Calculated properties

We ran MACE-MPA-0+D3(BJ) (machine-learned potential) on orthorhombic BaTiAs2 (space group Cmcm) and found that its volume is 25.2 Å³/atom.

We ran DFT-PBEsol on rhombohedral Cd4PbTe5 (space group R-3m) and found that its volume is 28.1 Å³/atom.

We ran DFT-HSE06 on rhombohedral Au2CuSn (space group R3m) and found that its volume is 19.1 Å³/atom.

We ran SCAN+rVV10 on rhombohedral FeNiTi2O6 (space group R3) and found that its volume is 10.1 Å³/atom.

We ran DFT-r2SCAN on orthorhombic Ta3Ti3WIr5 (space group Cmm2) (at 2.5 GPa) and found that its volume is 15.4 Å³/atom.

When monoclinic Ir4Mn (space group C2/m) is calculated with DFT-PBEsol, the volume is 13.6 Å³/atom.

We ran DFT-r2SCAN on rhombohedral Ba2SrUO6 (space group R-3) and found that its volume is 17.4 Å³/atom.

We ran WC on cubic MnAg3 (space group Pm-3m) (remark: not the ground state) and found that its volume is 16.4 Å³/atom.

We ran r2SCAN+rVV10 on triclinic C6H8O4 (space group P-1) and found that its volume is 8.6 Å³/atom. When it is measured, the volume is 9.30 Å³/atom (150 K, diffraction).

When X2-Y2SiO5 (+1% biaxial strain in the (001) plane) is calculated with SevenNet-l3i5 (machine-learned potential), the volume is 14.1 Å³/atom. Experimentally, unstrained Y2SiO5 (C2/c) has a volume of 13.83 Å³/atom (diffraction).

We ran DFT-PBEsol on tetragonal ScNbMnFe (space group P4_2/mmc) (+4.5% biaxial strain in the (001) plane) and found that its volume is 15.0 Å³/atom.

When monoclinic InB5P3As3 (space group Cm) is calculated with SevenNet-0 (machine-learned potential), the volume is 14.5 Å³/atom.

We ran PET-OMAD-S (machine-learned potential) on Pb3Be3S2Se4 (space group Cm) (-0.75% uniaxial strain along [010]) and found that its volume is 24.1 Å³/atom.

When tetragonal AgAl2S4 (space group P-42m) is calculated with N12, the volume is 21.4 Å³/atom.

When tetragonal Sr2LaSnO (space group P4/mmm) is calculated with DFT-HSE06, the volume is 26.5 Å³/atom.

We ran PET-OMat-S (machine-learned potential) on trigonal Fe3Ir2Ni5 (space group P3m1) (+3% uniaxial strain along [0001]) and found that its volume is 12.3 Å³/atom.